crystal & space group & system & method & remark & ionisation energy [eV] & measured \\
\hline
titanium dioxide & Pnma & (010) face, film thickness 3.7 Å & DFT-PBE & - & 7.90 & TiO2 (phase not stated): ionisation energy 7.3 eV \\
Bi₂Sb₂SeSTe₄ & - & atomically thin sheet & DFT-PBE & doubtful & 5.75 & - \\
CdSnO3 & C2/m & (001) surface, 21.1 Å film & LAK & - & 7.27 & - \\
zinc blende beryllium telluride & - & (110) face, film thickness 7.9 Å & LAK & - & 5.47 & - \\
SnGeSSe₃ & Cm & atomically thin sheet, 1-layer-thick film & HSE06@PBE & doubtful & 6.42 & - \\
HfZrO4 & - & (010) film, about 10 Å thick (on the ordered crystal's own axes) & DFT-PBEsol & - & 7.07 & - \\
GeSi₂C₂Sn & P3m1 & (112̄0) face, film thickness 3.5 Å & DFT-PBE & - & 4.64 & - \\
t-hafnium oxide & - & (100) face, film thickness 10.8 Å & DFT-HSE06 & doubtful: the cells may differ in a second way, such as a distortion that only some of them made, so their differences needn't come from the stated change & 6.98 & - \\
ordered Cd₀.₅Hg₀.₅S & P3m1 & (112̄0) face, film thickness 4.2 Å & PBE+D3(BJ) & - & 6.03 & - \\
CdI2-type hafnium diselenide & - & atomically thin sheet, 2-layer slab & DFT (LDA) & - & 5.67 & - \\
ordered In₀.₅Ga₀.₅S & R3m & atomically thin sheet, 3-layer slab & PBE0@PBE & doubtful & 6.12 & - \\
SnGeS₂Se₂ & - & atomically thin sheet & HSE06@PBE & doubtful & 6.31 & - \\
In₂AlPAs₂ & Cm & (010) face, film thickness 4.2 Å & DFT-PBE & - & 5.39 & - \\
Mg₂CdZnO₄ & P4mm & (110) face, film thickness 8.9 Å & DFT-PBE & - & 4.89 & - \\
ordered GaP₀.₅Sb₀.₅ & P3m1 & (112̄0) face, film thickness 4.1 Å & DFT-PBE & - & 5.32 & - \\
ordered Mg₀.₅Cd₀.₅Se & P3m1 & (112̄0) face, film thickness 8.6 Å & DFT-PBE & - & 6.08 & - \\
InSbSTe₂ & R3m & atomically thin sheet, 1-layer-thick film & HSE06@PBE & doubtful & 5.60 & - \\
AlBN2 & - & (11-20) film, about 8 Å thick ({110} on the underlying cubic axes), with As for the outermost Al & DFT-PBEsol & - & 5.90 & - \\
4H-cadmium iodide & - & atomically thin sheet, 2-layer slab & PBE+D3(BJ) & - & 6.26 & - \\
ZrPtGe & F4̄3m & (110) face, film thickness 10.8 Å & DFT-PBEsol & - & 4.05 & - \\
BN & Fmm2 & sheet, 3 layers & rev-vdW-DF2 & - & 5.88 & - \\
zinc silicon nitride & P3m1 & (112̄0) face, film thickness 6.1 Å & revPBE+D3(BJ) & - & 5.26 & - \\
MoSeTe & - & sheet & DFT-PBEsol & doubtful & 4.90 & - \\
GaAl₂P₂N & Imm2 & (100) face, film thickness 7.2 Å & AM05 & - & 5.05 & - \\
orthorhombic GeS & Pnma & sheet, 2 layers & rev-vdW-DF2 & - & 5.12 & GeS (orthorhombic layered, Pnma): ionisation energy 5.74 eV (XPS) \\
O'3-NaNiO2 & C2/m & (100) surface, 10.1 Å film & optB88-vdW & - & 5.41 & - \\
Sc₂SeTe₂ & R3̄m & atomically thin sheet, 2-layer slab & rev-vdW-DF2 & - & 5.35 & - \\
MgPbO₂ & P4/nmm & (100) face, film thickness 6.0 Å & LAK & - & 4.79 & - \\
ordered PbS₀.₅Se₀.₅ & P4mm & (110) face, film thickness 18.4 Å & LAK & - & 4.49 & - \\
NaBiSSe & R3m & (112̄0) face, film thickness 4.1 Å & DFT-PBE & - & 4.81 & - \\
yttrium orthoaluminate perovskite & - & (100) face, film thickness 5.3 Å & HSE06@PBE & - & 7.02 & - \\
SnGeSb₂Se₂Te₃ & Cm & (010) face, film thickness 11.8 Å & rSCAN & - & 4.66 & - \\